At the GGA-PBEsol level, Y<sub>5</sub>Ti<sub>3</sub>N<sub>8</sub> in No. 166 (+1.6% uniaxial strain along [1-100]) shows a V/N of 12 Å3/atom.
In the lab, CeCu2Si2 (I4/mmm) shows a volume of 16.59 Å³/atom (198 K, diffraction). At the MACE-MPA-0 (machine-learned potential) level, CeCu₂Si₂ (cerium copper silicide) in I4/mmm shows a V/N of 17 Å3/atom.
According to GGA-PBEsol, ZnSe in P63mc (-2.4% uniaxial strain along [11-20]) has a ⟨ε<sub>⊥</sub>⟩ of 0.715 %.
At the WC level, W<sub>3</sub>Cr<sub>2</sub> in No. 123 (remark: doubtful: it includes the strain energy of another functional's geometry) shows a formation energy per atom of 0.0 eV/atom.
According to GGA-PBEsol, Sc<sub>2</sub>PtAl<sub>4</sub>Pb<sub>2</sub> in No. 139 (on the lattice of Sc2PtAl4Ge2) has an average DOS within approximately ±0.2 eV of the Fermi level of 0.302 states/eV per atom.
At the SCAN+rVV10 level, BaLi<sub>4</sub>As<sub>2</sub> in No. 166 shows a formation energy per atom of -1.0 eV/atom.
As measured, PdCu3 (disordered fcc (A1), Fm-3m) has a Debye temperature of 323 K (calorimetric). According to EAM (force field), Cu3Au-type PdCu<sub>3</sub> has a longitudinal wave speed c<sub>L</sub> in a polycrystal of 4.123 km s⁻¹, a transverse sound velocity v<sub>t</sub> of the polycrystalline aggregate of 1.802 km s⁻¹ and an elastic Debye temperature θ<sub>D</sub> of 259.9 K.
According to HSE, SnPb<sub>4</sub>S<sub>2</sub>Te<sub>3</sub> in No. 107 has a V/N of 31 Å3/atom.
According to SevenNet-0 (machine-learned potential), Al<sub>2</sub>SnSe in No. 122 has a C<sub>44</sub> of 15.02 GPa, a Voigt-Reuss-Hill Poisson ratio ν<sub>VRH</sub> of 0.372, a longitudinal wave speed c<sub>L</sub> in a polycrystal of 3.950 km s⁻¹, a transverse sound velocity v<sub>t</sub> of the polycrystalline aggregate of 1.784 km s⁻¹ and an elastic Debye temperature θ<sub>D</sub> of 201.6 K.
According to HSE06+D3, C16H10HgN4O2 in P-1 has a calculated minimum vertical band gap of 2.924 eV and a harmonic mean of the directional hole effective masses of 1.849 m_0.
At the r²SCAN level, SnPTe<sub>3</sub> in No. 6 (Pm order with 50% unlike pairs) shows an average DOS within approximately ±0.4 eV of the Fermi level of 0.280 states/eV per atom and an E − E(P21/m ordering) of 3.903 meV per atom.
According to GGA-PBEsol, Zr2VCr2N5 in R3m has a calculated band gap of 0.0 eV.
At the HSE level, Cu2ZnGeSe4 in C2 (remark: doubtful: it includes the strain energy of another functional's geometry) shows an E − E(I-42m ordering) of -5.582 meV per atom.
At the v2-sregTM level, PdTe<sub>5</sub> in No. 12 shows an average DOS within approximately ±0.2 eV of the Fermi level of 0.155 states/eV per atom.
At the r²SCAN level, IrAlO4 in Pmmm (Pmmm order with 50% unlike pairs) shows a spin polarization ratio near the Fermi energy of 9.53 %.
According to PET-OMAD-S+D3(BJ) (machine-learned potential), SrTlO<sub>6</sub>I in No. 149 has a V/N of 15 Å3/atom.
According to GGA-PBEsol, ZnAl<sub>2</sub>Te<sub>4</sub> (zinc aluminum telluride) in No. 111 has a C<sub>33</sub> of 56.49 GPa, a C<sub>44</sub> of 28.29 GPa, a Voigt-Reuss-Hill Poisson ratio ν<sub>VRH</sub> of 0.260, a longitudinal wave speed c<sub>L</sub> in a polycrystal of 3.658 km s⁻¹, a transverse sound velocity v<sub>t</sub> of the polycrystalline aggregate of 2.083 km s⁻¹ and an elastic Debye temperature θ<sub>D</sub> of 222.4 K.
At the GGA-PBEsol level, CdAu<sub>4</sub>As<sub>2</sub> in No. 166 shows a formation energy per atom of 0.1 eV/atom.
At the DFT-LDA level, Mo<sub>2</sub>Ge in No. 162 shows a calculated band gap of 0.0 eV.
At the PET-OMAD-S (machine-learned potential) level, MgRh<sub>4</sub>In<sub>3</sub> in No. 65 shows a V/N of 16 Å3/atom.
At the GGA-PBEsol level, TiAg4Cu5 in P3m1 shows a crystallographic density D<sub>x</sub> of 9.343 g/cm³, a mean distance to the closest neighbouring atom of 2.626 Å, a lattice constant a of 2.732 Å, a lattice parameter c of 21.92 Å and a Ti-site bond length averaged over the 12 nearest neighbours of 2.760 Å.
According to r2SCAN+D3(BJ), LiYBr<sub>4</sub> in No. 10 has a formation energy per atom of -2.2 eV/atom.
At the DFT-LDA level, Mg<sub>2</sub>AlSi<sub>2</sub> in No. 71 (+1.6% uniaxial strain along [010]) shows an average DOS within approximately ±0.2 eV of the Fermi level of 0.340 states/eV per atom, an energy difference ΔE with respect to the unstrained lattice of 2.513 meV per atom and a uniaxial tensile stress (negative in compression) of 2.297 GPa.
According to GGA-PBEsol, Ru<sub>4</sub>Cu in No. 71 (+1.2% biaxial strain in the (001) plane) has a calculated band gap of 0.0 eV.
At the GGA-PBEsol level, VIr<sub>4</sub>Ni<sub>3</sub> in No. 139 shows a C<sub>33</sub> of 396.5 GPa, a C<sub>44</sub> of 188.8 GPa, a Voigt-Reuss-Hill Poisson ratio ν<sub>VRH</sub> of 0.290, a longitudinal wave speed c<sub>L</sub> in a polycrystal of 5.540 km s⁻¹, a transverse sound velocity v<sub>t</sub> of the polycrystalline aggregate of 3.012 km s⁻¹ and an elastic Debye temperature θ<sub>D</sub> of 430.4 K.
At the r²SCAN level, Y<sub>2</sub>TaN<sub>3</sub>O in No. 71 shows a formation energy per atom of -2.0 eV/atom.
According to MACE-MPA-0 (machine-learned potential), MgSc<sub>2</sub>N in No. 194 has a formation energy per atom of -1.0 eV/atom.
According to mBEEF, Ti<sub>3</sub>Ge in No. 223 has a formation energy per atom of -0.4 eV/atom.
According to r²SCAN, VCu5 in Cmmm (on the lattice of VNi5) has an average DOS within approximately ±0.2 eV of the Fermi level of 0.565 states/eV per atom, a spin polarization ratio near the Fermi energy of 24.63 % and a largest atomic spin magnetic moment of 1.840 Bohr magnetons.
According to r²SCAN, Cu<sub>2</sub>ZnO<sub>4</sub> in No. 88 has a crystallographic density D<sub>x</sub> of 6.270 g/cm³, a mean distance to the closest neighbouring atom of 1.872 Å, a lattice constant a of 5.348 Å, a lattice parameter c of 9.500 Å and a Cu-site bond length averaged over the 4 nearest neighbours of 1.835 Å.
At the SevenNet-0 (machine-learned potential) level, InGaAlSb3 in Cm (+1.5% uniaxial strain along [001]) (remark: without LO-TO splitting) shows a highest Γ-point phonon frequency of 281 cm^-1.
As measured, unstrained Co (fcc, Fm-3m) has a saturation moment per atom of 1.7 μB (approximate value). According to DFT-LDA, Co in Fm-3m (-3% uniaxial strain along [001], other dimensions held) has a magnetic moment of 1.5 μB per atom.